Simulation summary

Formula	Symmetry	System	Method	Computed E_g [eV]	observed
GdSeI	Pmmn	-	r2SCAN+rVV10	2.4	-
Hf8GeTe7Se32	C2/m	-	HSE	0.3	-
TlPO4	Cmcm	-	HSE	2.6	-
La2SiO5	P21/c	-	DD-r2SCANH with spin-orbit coupling	7.5	optical gap = 4.94 eV (undoped, indirect-allowed Tauc plot, diffuse reflectance)
SnTi3O8	P2	-	G0W0 with spin-orbit coupling	4.2	-
Nb2CeSr2N6	I4/mmm	-	r²SCAN	1.0	-
Al2MgH8	P-3m1	-	r2SCAN+rVV10	5.2	-
AgTl3Te2	P21/c	-	HSE	0.9	-
ZnCuAgSiTe4	Pc	-	HSE	1.7	-
Ni3Bi2S2	C2/m	-	HSE06 with spin-orbit coupling	0.0	band gap = 0 eV (a metal, no gap)
CuAu-ordered GaInSb2	P-4m2	start: HSE06	GW (G₀W₀@HSE06)	0.5	Ga0.5In0.5Sb (alloy, F-43m): band gap = 0.34 eV
Mo4GaS8	F-43m	-	HSE	1.0	-